Simulation summary

| compound | space group | case | theory | remark | result | observed |
|---|---|---|---|---|---|---|
| (112̄0) SrAuAg surface | #187 | thickness t = 9.4 Å | HSE06 hybrid DFT | - | workfunction 3.3 eV | - |
| Ta2Au | I4/mcm | - | r2SCAN meta-GGA | - | atomic volume 18 Å³/atom | - |
| (110) HgTl surface | #221 | thickness t = 5.3 Å | optB86b-vdW | - | electronic density of states near the Fermi level (within about 0.2 eV) 0.592 states/eV per atom | - |
| Hf5CN4 | C2/m | (100) surface, 13.9 Å film | HSE06 hybrid DFT | - | theoretical band gap 0.0 eV | - |
| (100) MgPd₂As surface | #63 | thickness t = 8.3 Å | DFT (PBEsol) | - | electronic density of states near the Fermi level (within about 0.2 eV) 0.457 states/eV per atom | - |
| (110) Pd₄Te surface | #114 | thickness t = 7.6 Å | r²SCAN+SOC | - | workfunction 4.5 eV | - |
| CrAl | Imma | (110) surface, 8.6 Å film | DFT-LDA | doubtful | workfunction 4.2 eV | - |
| L12 PdCu₃ | #221 | point defect Ir_Pd, substitution level 1/8 | r2SCAN meta-GGA | - | electronic density of states near the Fermi level (within about 0.4 eV) 0.438 states/eV per atom | - |
| (112̄0) Zr₂Se surface | #194 | thickness t = 5.2 Å | HISS | - | electronic density of states near the Fermi level (within about 0.2 eV) 0.752 states/eV per atom | - |
| Ba3SrCa2O6 | P-62m | - | optB88-vdW | - | electron band mass 0.62 mₑ | - |
| AgInS2 | Pmn21 | Te substituting for S (next to 1 Ag and 3 In), 1 in 16 | DFT-LDA | doubtful: it includes the strain energy of another functional's geometry | substitution energy E_sub 0.7 eV | - |
| TiSi | Cmcm | (010) surface, 18.6 Å film | HSE06 hybrid DFT | - | theoretical band gap 0.0 eV | bulk TiSi (Pnma): band gap = 0 eV (metallic, no gap) |
| Tl2ZrBr6 | C2/m | (001) surface, 12.2 Å film | LAK | - | theoretical band gap 3.1 eV | - |
| copper(II) cyanamide | #63 | two-dimensional (2D) nanosheet, 1-layer slab | PET-MAD-S 1.6 (machine-learned potential) | doubtful: it includes the strain energy of another functional's geometry | E_form 0.3 eV atom⁻¹ | - |
| β-zirconium monosilicide | #63 | point defect Pb_Si, substitution level 1/12 | mBEEF | doubtful: it includes the strain energy of another functional's geometry | substitution energy E_sub 2.3 eV | - |
| FePd3 | I4/mmm | (100) surface, 7.7 Å film | DFT (PBEsol) | - | electronic density of states near the Fermi level (within about 0.2 eV) 0.870 states/eV per atom; spin polarization around the Fermi energy -50.69 %; largest on-site spin moment 3.353 μ_B | - |
| B1 zinc monoxide | - | - | HSE06 hybrid DFT | - | theoretical band gap 2.7 eV | ZnO (phase not stated): band gap = 3.2 eV (near room temperature) |
| (100) ZrRhAg₂ surface | #139 | thickness t = 5.7 Å | HSE06 hybrid DFT | - | theoretical band gap 0.0 eV | - |
| La2PdNiCu | P21/m | (010) surface, 8.3 Å film | DFT (PBEsol) | - | electronic density of states near the Fermi level (within about 0.2 eV) 0.809 states/eV per atom | - |
| ordered Zr₀.₅Ti₀.₅O₂ | #13 | point defect Y_Zr, substitution level 1/4 | DFT (PBEsol) | doubtful: the moment doesn't fit the electron count, so bands are partly filled on this k-mesh | theoretical largest spacing between adjacent energy levels near the Fermi level 3.045 eV; theoretical occupied-unoccupied gap 0.000 eV | undoped Zr0.5Ti0.5O2 (alloy, Pbcn): band gap = 3.65 eV (diffuse reflectance at room temperature) |
| YIn₁₅P₁₆ | #229 | - | r2SCAN meta-GGA | - | lattice parameter a 11.02 Å | - |
| ordered Ge₀.₇₅Si₀.₂₅ | #160 | neutral point defect V_Ge (site 3 of 6), 72-atom cell, Ge-rich growth conditions | r²SCAN+SOC | doubtful: it includes the strain energy of another functional's geometry | defect formation energy 2.9 eV | - |
| ZrNb₅N₆ | #155 | neutral point defect V_Nb (site 2 of 2), 48-atom cell, μi = μi(pure element) | SevenNet-l3i5 (machine-learned potential) | - | defect formation energy 2.1 eV | - |
| delta-AuSn | P63/mmc | Mo substituting for Au, 1 in 16 | DFT-LDA | doubtful: it includes the strain energy of another functional's geometry | substitution energy E_sub 1.8 eV | - |
| vacancy-ordered double perovskite rubidium hexabromotitanate(IV) | - | neutral point defect V_Rb, 36 atoms per supercell | r²SCAN+D3(BJ)-ATM | - | largest on-site spin moment 0.038 μ_B | - |
| Pt₄Ni₄Ga | - | (100)-oriented slab, film thickness ~8 Å, plane indexed on the ordered lattice, Au replacing the outermost Ni atoms | DFT-LDA | - | electronic density of states near the Fermi level (within about 0.2 eV) 0.986 states/eV per atom | - |
| (110) Pb₄SnTe₅ surface | #139 | thickness t = 9.6 Å | r2SCAN meta-GGA | - | electron affinity χ 3.6 eV | - |
| (111) Ni₆In₂N surface | #225 | thickness t = 8.7 Å | HSE06 hybrid DFT | - | electronic density of states near the Fermi level (within about 0.2 eV) 0.429 states/eV per atom | - |
| Al₂Se₅ | #12 | neutral point defect V_Al, 42-atom cell, Se-rich growth conditions | optB88-vdW | doubtful: it includes the strain energy of another functional's geometry | defect formation energy 1.9 eV | - |
| In₄NP₃ | - | (112̄0)-oriented slab, roughly 10 Å in thickness, outermost P sites occupied by As | DFT-LDA | - | ionisation energy 5.1 eV | - |
| HfTaTi₂Se₈ | #12 | - | r²SCAN+D3(BJ) | - | mean interlayer d-spacing 6.133 Å | - |
| Ti3C2O | C2/m | neutral Ti vacancy (site 1 of 2), 36-atom cell, from the pure elements | HSE06 hybrid DFT | doubtful: it includes the strain energy of another functional's geometry | defect formation energy 4.7 eV | - |